Simulation summary

Measurements on unstrained CaH2 (Pnma) find a volume of 11.98 Å³/atom (diffraction). PET-MAD-S 1.6 (machine-learned potential) gives cubic calcium dihydride (CaH2) in Fm-3m ((001) in-plane biaxial strain of +0.5%) an atomic volume of 13.1 Å³/atom. DFT-HSE06 gives monoclinic Pd2PtAl2 in C2 a D(E) averaged from about 0.2 eV below to about 0.2 eV above E_F of 0.164 states/eV per atom. DFT-HSE06 gives tetragonal FePt12In3 in P4/mmm a D(E) averaged from about 0.4 eV below to about 0.4 eV above E_F of 0.413 states/eV per atom, a spin polarization P close to the Fermi level of -11.16 % and a largest on-site spin moment of 3.850 μB. rVV10 gives Tl4SSe in C2/m a formation energy per atom of -0.37 eV atom⁻¹.